First-principles data

At the hybrid DFT (HSE06) level, Mn substituting for Mg in MgAl2O4 (space group I41/amd) (1 in 4) shows a calculated largest energy gap near the Fermi level of 5.031 eV, a calculated E_LUMO − E_HOMO of 5.031 eV, a total spin magnetic moment of the cell of 5 μ_B and a highest spin moment of any atom of 4.509 μ_B. At the HSE12s level, a neutral vacancy on the Cl sublattice (v_Cl) in KVCl6 (space group F-43m) (32-atom supercell) (remark: doubtful) shows a calculated largest energy gap near the Fermi level of 1.271 eV and a calculated E_LUMO − E_HOMO of 1.271 eV. According to DFT (PBEsol), Lu on the Gd site (LuGd) in gadolinium titanate pyrochlore (sublattice concentration 1/8) has a calculated largest energy gap near the Fermi level of 2.742 eV and a calculated E_LUMO − E_HOMO of 2.742 eV. In experiments on undoped Gd2Ti2O7 (cubic pyrochlore, Fd-3m), the band gap is 3.5 eV. According to TM, a neutral vacancy on the Zn sublattice (VZn) (site 1 of 2) in Cd2ZnTe3 (space group Pm) (24-atom supercell) has a calculated largest energy gap near the Fermi level of 1.097 eV and a calculated E_LUMO − E_HOMO of 0.000 eV. According to hybrid DFT (HSE06), Al on the Sc site (AlSc) (site 2 of 2) in ordered Sc0.5In0.5N (space group P3m1) (sublattice concentration 1/8) has a calculated largest energy gap near the Fermi level of 2.149 eV and a calculated E_LUMO − E_HOMO of 2.149 eV. According to DFT-LDA, C on the O site (CO) (4-fold site) in M-yttrium niobate (sublattice concentration 1/16) (remark: doubtful) has a calculated largest energy gap near the Fermi level of 1.455 eV. Experimentally, YNbO4 (C2/c) has an optical gap of 4.4 eV (at an unstated temperature, from Tauc plots of transmittance, on a single crystal). According to hybrid DFT (HSE06), a neutral As vacancy (site 2 of 5) in In3Ga3PAs5 (space group Pm) (24-atom cell) has a calculated largest energy gap near the Fermi level of 0.381 eV and a calculated E_LUMO − E_HOMO of 0.000 eV. According to HISS, Mn on the W site (MnW) in hexagonal tungsten trioxide (space group P6/mmm) (doped with 11.1% manganese) (remark: doubtful) has a calculated largest energy gap near the Fermi level of 1.394 eV. In the lab, WO3 (hexagonal, P6/mmm) shows an optical gap of 3.17 eV (nanostructure, hydrothermal nanosheet film grown with 20% ethanol, UV-Vis Tauc plot). According to DFT (PBEsol), KNaWO2F4 (space group P4/nmm) has a calculated largest energy gap near the Fermi level of 2.328 eV and a calculated E_LUMO − E_HOMO of 2.328 eV. At the hybrid DFT (HSE06) level, a neutral V-on-Ag antisite in RbAg2FeV2O8 (space group P-3) (42-atom cell) (remark: not the ground state; doubtful) shows a calculated largest energy gap near the Fermi level of 1.186 eV. According to DFT (PBEsol), neutral Ge on the P site (GeP) in NaGeP (space group P6_3mc) (24-atom supercell) has a calculated largest energy gap near the Fermi level of 0.377 eV and a calculated E_LUMO − E_HOMO of 0.000 eV. According to PBEsol+U, Cu on the Mg site (CuMg) in KMg4Sb3 (space group P4/mmm) (sublattice concentration 1/16) has a calculated largest energy gap near the Fermi level of 0.648 eV and a calculated E_LUMO − E_HOMO of 0.000 eV.